First-principles data

| Compound | Symmetry | Case | Functional | Remark | Result | expt. |
|---|---|---|---|---|---|---|
| ordered Mg1.5Zn0.5GeO4 | R-3m, #166 | Sb at the Ge position, on 1 of 4 sublattice sites | r2SCAN | - | total spin moment m_s of the cell 0.905 Bohr magnetons; largest local magnetic moment (spin contribution) 0.183 Bohr magnetons | - |
| CrNi14Cu | P4/mmm | neutral Ni vacancy (site 5 of 5), 32-atom cell, from the pure elements | PBEsol | - | defect formation enthalpy ΔH_f 1.8 eV | - |
| CsI2Br | Pnma, #62 | - | HSE06 | - | computed direct band gap 3.056 eV | - |
| ordered MgHfSb0.25As0.75 | Amm2, #38 | - | PBEsol | - | aggregate compressional wave velocity V_P 4.228 km/s; transverse sound velocity v_t of the polycrystalline aggregate 2.338 km/s; Debye characteristic temperature from elastic data 283.8 K | - |
| Te2O3F2 | P-1 | - | HSE06+D3 | - | lattice parameter a 5.225 angstrom; b lattice parameter 6.230 angstrom; unit cell dimension c 6.981 angstrom; crystallographic density D_x 5.393 g/cc; nearest-neighbor distance averaged over all atoms 1.902 angstrom; mean F NN distance 1.954 angstrom | a = 5.153, b = 6.257, c = 6.888 Å (single crystal, single-crystal X-ray diffraction, on the paper's own axes) |
| RhMnNb6 | Pm-3, #200 | neutral vacant Rh site, simulation box of 32 atoms | PBEsol+DMFT | - | largest paramagnetic-state d-shell local moment at long times 1.204 Bohr magnetons; highest instantaneous on-site magnetic moment of the d electrons 2.478 Bohr magnetons | - |
| Sn2In3PtY3 | P-62m, #189 | - | rev-vdW-DF2 | doubtful: it includes the strain energy of another functional's geometry | formation enthalpy -0.7 eV/atom | - |
| (100) ZrScSi surface | P4/nmm, #129 | 16.0 Å slab | HSE06 | - | density of states N(E) averaged over approximately E_F ± 0.2 eV 0.564 states/eV per atom | - |
| Sn2Hg3Rb2S8 | P-1, #2 | - | r2SCAN | - | bulk modulus K 16 GPa | - |
| (100) Al2MgGeN4 surface | I-42m, #121 | 11.3 Å slab | r2SCAN | - | ionization potential 6.1 eV | - |
| (0001) Zn6CuHf2 surface | P-3m1, #164 | 11.1 Å slab | HSE12s | - | density of states N(E) averaged over approximately E_F ± 0.2 eV 0.695 states/eV per atom | - |
| Pt3Rh8 | C2/m, #12 | - | MS1 | - | density of states N(E) averaged over approximately E_F ± 0.4 eV 1.373 states/eV per atom | - |
| Bi3SbO7 | P-1 | Cd substituting for Bi (6-fold site), 1 in 12 | LDA | - | computed widest band gap in the vicinity of the Fermi level 2.116 eV; computed E_LUMO − E_HOMO 0.108 eV | undoped Bi3SbO7 (P-1): band gap 2.71 eV (powder, UV-vis diffuse reflectance) |
| Zr2Hf6N | Fm-3m, #225 | - | MACE-MPA-0 (machine-learned potential) | - | lowest optical-branch frequency at the BZ center (negative for an imaginary mode) 41.71 cm^-1 | - |
| Sn2ZnBa | C2/c, #15 | Cu at the Zn position, on 1 of 8 sublattice sites | r2SCAN+D3(BJ) | - | density of states N(E) averaged over approximately E_F ± 0.4 eV 0.279 states/eV per atom | - |
| hexagonal TiBaO3 | P63/mmc, #194 | Sc at the Ti position (site 1 of 2), on 1 of 6 sublattice sites | r2SCAN | doubtful: the cell's symmetry or starting geometry may have kept it from a lower structure | ΔE_sub 1.3 eV | - |
| Cd2Mg2CsAs3 | Pmmm, #47 | In at the Cd position, on 1 of 8 sublattice sites | r2SCAN+rVV10 | doubtful: it includes the strain energy of another functional's geometry | ΔE_sub 0.7 eV | - |
| Al3Cu4W | - | (110) film, ~8 Å thick, outermost Al replaced by Ta | BEEF-vdW | - | computed E_g 0.0 eV | - |
| (11-20) Zn2HgS2Se surface | R3m, #160 | 7.9 Å slab | r2SCAN+D3(BJ) | - | computed direct band gap 1.840 eV | - |
| (110) Zn2RhTi3 surface | P4mm, #99 | 6.6 Å slab | HSE06 | - | electron work function 4.7 eV | - |
| (100) AlCoGe surface | P4/nmm, #129 | 7.8 Å slab | optB86b-vdW | - | net magnetic moment μ 0.0 Bohr magnetons per atom | - |
| AlB3P3As | Pm, #6 | Te at the As position, on 1 of 8 sublattice sites | r2SCAN | - | ΔE_sub 2.4 eV | - |
| AlCuTe2 | I-42d, #122 | Ni at the Cu position, on 1 of 8 sublattice sites | r2SCAN | doubtful: the run may have ended in a false, metastable or unconverged electronic or spin state | ΔE_sub 0.7 eV | - |
| Sc2Co3Ga | P63/mmc | - | r2SCAN+rVV10 | doubtful: it includes the strain energy of another functional's geometry | formation enthalpy -0.4 eV/atom | - |